Computed values

antimony trioxide in P2<sub>1</sub>/c, monoclinic / rVV10 / computed band gap: 2.3 eV; vs experiment: Sb2O3 (phase not stated): band gap 4.2 eV
Zn<sub>2</sub>Mg<sub>2</sub>Se<sub>3</sub>Te in C2, monoclinic, lattice fixed to that of Cd<sub>2</sub>Zn<sub>2</sub>Se<sub>3</sub>Te / PBE0 / computed band gap: 3.2 eV
PbSnAu<sub>2</sub>Ag<sub>2</sub>O<sub>4</sub> in C2, monoclinic / DFT (LDA) / computed band gap: 0.7 eV
Al<sub>5</sub>Ir<sub>4</sub>Rh in P4/mmm, tetragonal / DFT-HSE06 / computed band gap: 0.0 eV
GaInN2 in Pmn21, on the lattice of ScInN2 / DFT-PBEsol / computed band gap: 0.0 eV; vs experiment: In0.5Ga0.5N (alloy, wurtzite, P63mc): band gap 1.75 eV (film, 295 K, optical absorption)
hexagonal gallium nitride, under uniaxial strain of +1.2% in the [1-100] direction / N12-SX / computed band gap: 3.4 eV; vs experiment: unstrained GaN (2H, P63mc): band gap 3.5 eV (2 K, gap at Gamma)
Li2PbGeCl6 in R3 / GW (G₀W₀@HSE06) / computed band gap: 5.9 eV
CuRb<sub>3</sub>I<sub>2</sub> in Immm, orthorhombic / DFT-r2SCAN / computed band gap: 2.6 eV